{"formula": "AlHf2", "sg": "P63/mmc", "xc": "PET-OMAD-S (machine-learned potential)", "volume [Å³ per atom]": 19.4}
{"formula": "zircon-type LuVO4", "sg": "I41/amd", "case": "In substituting for V, 1 in 6", "xc": "HSE06", "remark": "doubtful: a hybrid seldom loses a moment, so this one has probably kept a false state from its start", "calculated widest gap near the Fermi level [eV]": 3.737, "calculated gap between filled and empty levels [eV]": 0.000, "net spin moment of the cell [μB]": 0.000, "largest spin moment on one atom [μB]": 0.068, "experimental value": "undoped LuVO4 (I41/amd): band gap = 3.87 eV (luminescence excitation spectra)"}
{"formula": "Mg3Se7Zn4", "sg": "R3m", "case": "substitutional Bi on the Se site (Bi(Se)) (site 7 of 7), 1 in 21", "xc": "PBEsol", "remark": "doubtful", "calculated widest gap near the Fermi level [eV]": 0.379}
{"formula": "BGa2N3(100)", "sg": "Imm2", "case": "4.4 Å film", "xc": "PBEsol", "ionization potential [eV]": 5.42}